First-principles data

Compound	Symmetry	Case	Theory	Remark	Result	expt.
SiBr₂I₂ on Si-terminated TiSi(210) (b < c < a setting)	-	-	r²SCAN+rVV10//rev-vdW-DF2	the same calculation in rev-vdW-DF2 missed its lab check; an adsorbate has partly split; some starts fell apart, so it may be short-lived	adsorption energy, with more negative values meaning stronger binding -2.05 eV; formation energy referenced to gas-phase HBr, SiH₄, HI and H₂ -4.98 eV	-
gas-phase dissociation MoCl3(PMe3)⁺ → MoCl3 + PMe3⁺	-	-	ωB97M-V//ωB97X-D3(BJ)	not checked against measurements	0 K dissociation energy 2.57 eV	-
tetragonal polymorph of Hf₀.₅Zr₀.₅O₂ (P42/nmc) with 6.25% of its cation sites taken by Ca and 6.25% by W	-	cell and ions relaxed to zero stress, single Hf₁₄Zr₁₄Ca₂W₂O₆₄ SQS cell	r²SCAN+rVV10	this method missed its lab check; the tetragonal cell is distorted, and is tetragonal only on average	direction-averaged clamped-strain static permittivity 39.5; lowest principal clamped static permittivity ε^S 21.4; intermediate principal clamped static permittivity ε^S 42.4; largest eigenvalue of the static dielectric tensor at fixed strain 54.7	-
TiFe	Pm3̄m	-	r2SCAN	-	unit cell dimension a 2.938 Å	a = 2.978 Å (295 K, powder X-ray diffraction)
gas-phase dissociative electron attachment e⁻ + B(OiPr) → B + OiPr⁻	-	-	B2GP-PLYP-D3(BJ)//ωB97X-D3(BJ)	not checked against measurements	thermochemical threshold at 0 K 4.54 eV	-
IGZO	P2/m	Al-on-Zn substitution, Ga and Zn ordered in rows, charge +1, Cs symmetry, local vibrational mode: the 2nd highest of 2	PBEsol at r²SCAN's lattice	its lab check passed, but had no case like this; may lie within the host's longitudinal optical band	harmonic vibrational frequency 693 cm⁻¹	-
niobium disilicide	P6₂22	random substitution of silicon by niobium, 9% of Si sites, equivalent to 5.8 per 100 total lattice sites	PBEsol	-	density 5.97 g/cc; (V − V_perfect)/V_perfect at equal number of lattice sites (uncertainty ≥ 0.5 pp) 3.0 %	-
single Ir adatom on monolayer MoTe₂	-	unreacted adsorbed state	rev-vdW-DF2	the same calculation in r2SCAN+rVV10 missed its lab check	E_bind vs. free atom (> 0 if bound) 3.66 eV	-
non-polar orthorhombic (Pbcn) HfO2 with Sc on 6.25% of the cation sites, compensating vacancies on 1.56% of the O sites and uncompensated vacancies on 1.56% of the O sites	-	cell and ions relaxed to zero stress, single Hf₃₀Sc₂O₆₂ SQS cell	r²SCAN+rVV10	-	average Bader charge per Sc atom 2.12 e; average Bader charge per Hf atom 2.69 e; average Bader charge per O atom -1.37 e	-
second intermediate species in Si–N bond rupture via HCl attack on SiF₃-N(SiH₃)₂ (a molecular model of silicon nitride) in water	-	3 further explicit waters, etchant at 1 mol/L, its parts already together, associative path; at this point: adduct	B3LYP-D4/C-PCM	-	Si-N bond distance (bond to the leaving group) 1.731 Å; Si–O distance to the incoming group 1.693 Å; new bond–leaving group bond angle 122 deg	-
(001) face of silicon (2×1 structure, rest of the surface covered with H)	-	band of the Si-Si stretch of SiH3 bonded to Si (mixed with the motion of the slab's own bonds; one mode per cell) at the reacting site after the step Si2H6(g) → SiH3* + SiH3* (at the two atoms of one dimer (bare Si and bare Ge)), cell area 2.4 nm²	PBEsol	not checked against measurements; the product may have lower forms; rough, from few k-points	IR intensity per cell summed over both in-plane directions 1.3 km/mol	-
molybdenum	Im3̄m	interstitial C-C pair, 108 atoms in the defect-free supercell	PBEsol on rescaled r²SCAN geometries	not checked against measurements; the interaction reaches far, so further shells and periodic images may matter; only an order of magnitude, with no vibrational entropy	log₁₀ K_eq for the pairing reaction X + Y ⇌ XY at 100 °C (dilute limit, concentrations normalized per host atom) 5.2; log₁₀ K_eq for the pairing reaction X + Y ⇌ XY at 400 °C (dilute limit, concentrations normalized per host atom) 3.1	-
hydroxylated m-ZrO₂(1̄11) slab with 4.5 bridge-bonded OH per nm² of surface	-	surface Zr atom (bonded to 7 O; 1.2 Å below the surface's top heavy atom; one of 3 alike)	HSE06 ΔSCF on r²SCAN+rVV10 geometries	its lab check passed, but had no case like this; its calibration, in a metal, may not carry over; less sure for a transition metal in a compound	Zr 3d5/2 binding energy (referenced to the vacuum level, calibrated to one measured line) 186.60 eV	-
Si₂Cl₆ on am-HfO₂ with a surface OH concentration of 6.7×10¹⁴ cm⁻²	-	non-dissociative adsorption, θ = 0.84 nm⁻²	rev-vdW-DF2//r²SCAN+rVV10	not checked against measurements; one small patch, and a learned potential made the glass; at best metastable, as a reacted form is lower in r2SCAN+rVV10	E_ad (negative values indicate attraction to the surface) -1.42 eV	-
the reaction dmap* + HI* → Hdmap* + I* on Ni(111)	-	Hdmap: 1-dimethylamino-2-propanol, dmap: 1-dimethylamino-2-propoxide	RPBE//rev-vdW-DF2	the path may rise further; only an estimate, as no saddle converged	reaction barrier referenced to the separately adsorbed reactants 0.60 eV	-
ZB gallium(III) arsenide	-	Na-on-Ga substitution, charge -2, atom: As with 3 Ga at 2.39 Å and 1 Na at 2.60 Å, 2.6 Å from the defect	HSE06 ΔSCF on r²SCAN geometries	such values missed their lab check; one k-point can split like atoms by about 0.3 eV	change in arsenic 3d binding energy from its perfect-crystal value -1.24 eV	-
3C-silicon carbide	-	vacancy on the Si sublattice, BTE-RTA, T = 300 K, q = +2, n_def = 1e20 cm⁻³, carrier-phonon scattering not included	HSE06 (partly with r²SCAN force constants) + T-matrix and Boltzmann transport	the same calculation in r2SCAN missed its lab check on dopants that give free carriers; the defect's scattering is probably a little low; may not be converged in the phonon mesh; the change in the bonds probably reaches beyond the atoms calculated; rough, as its electronic state depends on the k-points; a lower structure may have been missed; this charge state may not be the stable one	vibrational frequency below which modes carry 50% of the phonon heat flux 1.9 THz; phonon mean-free-path threshold below which 50% of heat conduction occurs 2300 nm	-
wurtzite zinc(II) oxide	P6₃mc	Li–Mg defect pair (Liᵢ–Mg_Zn), charge +1, atom: Li with 3 O at 1.92 to 1.93 Å and 6 Zn at 2.39 to 2.48 Å, part of the defect	r²SCAN ΔSCF	such values missed their lab check, which had only other elements	Li 1s core-level shift with respect to Li_Zn in the -1 charge state 2.65 eV; Li 1s BE shift due to initial-state effects, relative to the Li-on-Zn defect at q = -1 3.03 eV; final-state relaxation contribution to the Li 1s BE shift (reference: Li on the Zn sublattice at charge -1) -0.38 eV	-
gas-phase dissociative ionization e⁻ + GeCl2(NEtMe) → GeCl2⁺ + NEtMe + 2 e⁻	-	-	r²SCAN-D4//ωB97X-D3(BJ)	not checked against measurements	thermochemical threshold at 0 K 11.23 eV	-
anatase TiO₂(101) after fluorination to 10.3 F nm⁻²	-	top Ti atom (originally bonded to 4 O and 2 F) carrying 3 Cl (the surface has 3 F fewer), 1.16 nm² surface cell	r²SCAN+rVV10	a state may be metastable	atoms-in-molecules (AIM) Bader charge of Ti 2.21 e; total ligand charge from Bader analysis -1.63 e; outward movement of the Ti atom 1.95 Å; smallest bond length linking the titanium atom to the surface 1.79 Å; number of unbroken bonds between the Ti atom and the surface 2	-
zinc-blende SiGe	-	missing Ge atom, an ordered alloy, charge -1, spin 1/2, about Cs symmetry, nucleus: Si with 3 Ge at 2.42 to 2.47 Å, 3.33 Å from the atom with the most spin	HSE06	a lower, rearranged state exists; the state is in doubt; the ground state is unsure	spin-up minus spin-down electron count in the atom's Voronoi cell 0.202 electrons; spin-up minus spin-down s occupation in the atom's PAW sphere 0.040 electrons; integrated p spin density inside the atomic PAW sphere 0.059 electrons	-
titanium disilicide (110)	Fddd	outer planes as cut: Si2/Si2/Ti2/Si2 at depths of 0.0/0.7/1.4/2.1 Å, axes: 4.8 × 8.3 × 8.5 Å	r²SCAN+rVV10//rev-vdW-DF2	not checked against measurements	E_vac − E_F 4.45 eV	TiSi2 (Fddd): work function 4.53 eV (photoemission in ultrahigh vacuum)
Mo-site Ti in the (112)[11̄0] symmetric tilt GB of MoSi₂ (C11b)	-	GB solute coverage = 2.44 atoms nm⁻²	r2SCAN	-	smallest distance between an titanium atom and any silicon atom 2.58 Å; titanium solute charge by Bader partitioning 1.31 e; change in grain boundary normal expansion with respect to the clean boundary 0.05 Å	-
vitreous Ta₂O₅	-	one N2 molecule	r²SCAN on r²SCAN+rVV10 geometries	not checked against measurements; a learned potential made the glass; in some cells a lower path may be missing, or what the saddle joins is unconfirmed, or the top is approximate, as no saddle converged	permeation energy barrier ΔE_perm (top of the easiest pathway through the glass, with the free gas as zero), median value for 5 cells 2.96 eV; energy barrier for diffusion along the easiest path through the glass (highest point minus lowest-energy site, median of 5 supercells) 2.47 eV	-
the gas-phase reaction Al(CH3CH(CH2)CH3)2(acac) → Al(CH3C(O)CHC(CH2)O)(CH3CH(CH2)CH3) + CH3CH(CH3)CH3	-	acac: acetylacetonate	transition-state theory on ωB97M-V//PBE0-D3(BJ) with Lindemann falloff	this method missed its lab check on main-group rates	log10 of the rate constant in s⁻¹ at 300 °C in 100 Pa of N₂ -8.1	-
gaseous GaMe3(AsH3)⁻	-	doublet, anion of: (arsine)trimethylgallium	ωB97X-D3(BJ)	the ion is at best metastable	zero point energy (ZPE) 3.405 eV	-
N₂O on an otherwise clean W(110) surface	-	non-dissociative adsorption, θ = 0.88 nm⁻²	r²SCAN+rVV10	at best metastable, as a reacted form is lower in r2SCAN+rVV10	adsorbate net charge from Bader analysis -1.84 e; ΔΦ 0.16 eV	-
the gas-phase dissociative ionization e⁻ + IrI(CO) → IrI + CO⁺ + 2 e⁻	-	-	PBE0-D3(BJ)//ωB97X-D3(BJ)	not checked against measurements; a ground state's spin is unsure	thermochemical threshold at 0 K 16.64 eV	-
non-crystalline SiO₂ with 4.1 surface OH groups per square nanometer	-	reaction O-H* + Hf(MeCp)2Me(OMe) → O-Hf(MeCp)2(OMe)* + CH4 (Hf(MeCp)2Me(OMe) = methoxo(methyl)bis(methylcyclopentadienyl)hafnium) at a full inhibitor layer of butylphosphonic acid (bound by BuPO3H2 + OH* → PC4H10O3* + H2O; 3.4 per nm²), less one molecule per cell,, 1.45 nm² slab cell, gas phase at 10 Pa	transition-state theory on optB88-vdW//r²SCAN+rVV10	not checked against measurements; a spectator ligand has slipped on or left its metal; one patch of a glass that a learned potential made; the slab has a lower form; with estimated vibrations	log10 of the forward rate constant from the adsorbed state (s⁻¹) at 250 °C -0.5	-
splitting of adsorbed CH into adsorbed carbon and adsorbed H on Al-terminated RuAl(100)	-	-	RPBE//rev-vdW-DF2	the barrier may be too low, as DFT didn't follow the whole path	E_a from the adsorbed reactant 1.62 eV	-
HfO₂ (polar orthorhombic, No. 29) doped with Sc and Nb on 3.12% and 3.12% of the cation sites respectively	-	cell and ions relaxed to zero stress, single Hf₃₀ScNbO₆₄ SQS cell	HSE06	not checked against measurements	B_VRH 216 GPa; shear modulus (Voigt–Reuss–Hill average) 117 GPa	-
Mg replacing Ga, plus added H, near the interface of an amorphous HfO₂ layer on amorphous InGa₃Zn₂O₈	-	a-InGa₃Zn₂O₈ side of interface 1, d = 2.9 Å	HSE06	one site in one model; not checked against measurements	E_B, positive when bound, relative to interstitial H 4.9 Å deep in amorphous InGa₃Zn₂O₈, E_F = E_VBM of amorphous InGa₃Zn₂O₈ -0.01 eV; binding energy versus interstitial H 4.9 Å into amorphous InGa₃Zn₂O₈, positive if bound, E_F at the center of the a-InGa₃Zn₂O₈ band gap 0.42 eV; H dissociation energy to interstitial H 4.9 Å into a-InGa₃Zn₂O₈, E_F at the CBM of a-InGa₃Zn₂O₈ 0.51 eV	-